r2SCAN gives IrYP2 [I-4m2] (on the lattice of YNiP2) a lowest optical phonon at the zone centre (negative if imaginary) of 137.4 cm⁻¹.
PBEsol gives GaZn2Ti3 [P4/mmm] a density of states within about 0.2 eV of the Fermi level of 0.943 states/eV per atom, a shear modulus (Hill average) of 50.81 GPa, a Young's modulus (Hill average) of 134.2 GPa, an elastic constant C11 of 148.3 GPa, an elastic constant C12 of 114.6 GPa and an elastic constant C13 of 108.5 GPa.
PET-MAD-S 1.6 (machine-learned potential) gives AlGaBP3 [P3m1] (at 16 GPa) a mean lattice thermal conductivity at 300 K of 53.64 W/(m K), a lattice thermal conductivity across the c axis at 300 K of 64.24 W/(m K), a lattice thermal conductivity along the c axis at 300 K of 32.44 W/(m K) and a mean lattice thermal conductivity at 300 K with a single isotope of each element of 55.96 W/(m K).
PBEsol+DMFT predicts that AlRh2Cd [Fm-3m] has a largest lasting moment of a d shell in the paramagnet of 0.041 μB, a largest instantaneous moment of a d shell of 1.108 μB and a mass enhancement of the quasiparticles of 1.136.
HSE06 predicts that TaAg2Cu3 [P4mm] (at 4 GPa) (remark: without LO-TO splitting) has a top optical phonon of 223 cm⁻¹.
r2SCAN+D3(BJ) gives Mo2WS4Te2 [Cm] (+2% uniaxial strain along [010]) a lowest optical phonon at the zone centre (negative if imaginary) of 90.24 cm⁻¹.
HSE06 predicts that GaAl6As5P2 [R3m] has a calculated band gap of 1.95 eV.
HSE06 predicts that Ca4P2ClBr [P2/m] (on the lattice of Sr4P2ClBr) has a calculated smallest direct gap of 2.456 eV.
GW (G0W0@HSE06) predicts that AlTaO4 [F-43m] has a calculated smallest direct gap of 7.889 eV.
AFQMC gives sodium hydrogen fluoride [R-3m] a cohesive energy of 3.732 eV/atom.
r2SCAN gives Pb2PtCaO6 [Cmmm] (at 2.5 GPa) a lowest optical phonon at the zone centre (negative if imaginary) of 73.06 cm⁻¹.
PET-OMAD-S (machine-learned potential) gives MgZn2S2Te [Imm2] (-1.6% uniaxial strain along [100]) a volume of 23.0 Å³ per atom.
HISS gives Ir2MoTi3 [Cmmm] (-0.5% biaxial strain in the (001) plane) a density of states within about 0.2 eV of the Fermi level of 0.122 states/eV per atom, an energy relative to the unstrained cell of 1.344 meV/atom and a mean in-plane stress, positive in tension of -2.864 GPa.
PBEsol gives ZnHg2Cd2Se5 [R3m] a volume of 27.2 Å³ per atom.
SevenNet-l3i5 (machine-learned potential) predicts that Y2CdSiO6 [R-3] (remark: without LO-TO splitting) has a top optical phonon of 692 cm⁻¹.
PBEsol gives Ga2InBSb3P [Cm] (+2% biaxial strain in the (010) plane) (remark: doubtful) an energy relative to the unstrained cell of 6.975 meV/atom.
r2SCAN predicts that ReMnNb10 [I4/mmm] has a density of states within about 0.4 eV of the Fermi level of 0.922 states/eV per atom.
SOGGA gives AlWS4 [Cmmm] a density of states within about 0.4 eV of the Fermi level of 0.514 states/eV per atom.
In experiments on Bi0.5Na0.5TiO3 (rhombohedral perovskite, R3c), the band gap is 3.3 eV. WC predicts that NBT [R3] has a calculated band gap of 2.84 eV.
HSE06 gives AuGaSr2N [P4/mmm] a calculated band gap of 0.00 eV.
TM predicts that Na2KAt3 [P-3m1] has a volume of 38.6 Å³ per atom.
LDA gives 2H-Si0.5Ge0.5 (at 6 GPa) a volume of 19.7 Å³ per atom.
Experimentally, MgGeO3 (ilmenite structure, R-3) has a longitudinal speed of sound of 7.97 km/s (polycrystal) and a transverse speed of sound of 4.21 km/s (polycrystal). PET-OMat-S+D3(BJ) (machine-learned potential) gives MgGeO3 [Pmma] a shear modulus (Hill average) of 37.64 GPa, a Young's modulus (Hill average) of 95.00 GPa, an energy relative to the R-3 structure of 80.63 meV/atom, a Poisson's ratio (Hill average) of 0.262, a longitudinal speed of sound in a polycrystal of 5.287 km/s and a transverse speed of sound in a polycrystal of 3.003 km/s.
PBEsol gives ZnAuNb4C2 [P-6m2] an energy of formation of -0.45 eV per atom.